PbHfS₃ (R3c, #161), -1.6% isotropic strain within the (0001) plane / DFT-r2SCAN / cell volume per atom: 24 Å³ per atom; vs expt.: unstrained PbHfS3 (Pnma): volume = 23.40 Å³/atom (diffraction)
L10 CoPt (P4/mmm, #123), -2.25% isotropic strain within the (001) plane / DFT-r2SCAN / cell volume per atom: 13 Å³ per atom; vs expt.: unstrained CoPt (P4/mmm): volume = 13.34 Å³/atom (diffraction)
CsAgS₃ (C2/c, #15) / DFT-r2SCAN / cell volume per atom: 29 Å³ per atom
NaTe (Pbam, #55) / DFT-r2SCAN / cell volume per atom: 29 Å³ per atom
HfZr₅C₃N₃ (Cm, #8), -2.4% isotropic strain within the (001) plane / PET-MAD-S 1.6 (machine-learned potential) / cell volume per atom: 12 Å³ per atom
Mn₂NiIn₃ (P4/mmm, #123) / SevenNet-0 (machine-learned potential) / cell volume per atom: 17 Å³ per atom
SiC₂N₄ (Pn3̄m, #224) / WC / cell volume per atom: 22 Å³ per atom
BaMgAgGa (R3m, #160), uniaxial strain ε = +2.4% along [0001] / DFT-r2SCAN / cell volume per atom: 29 Å³ per atom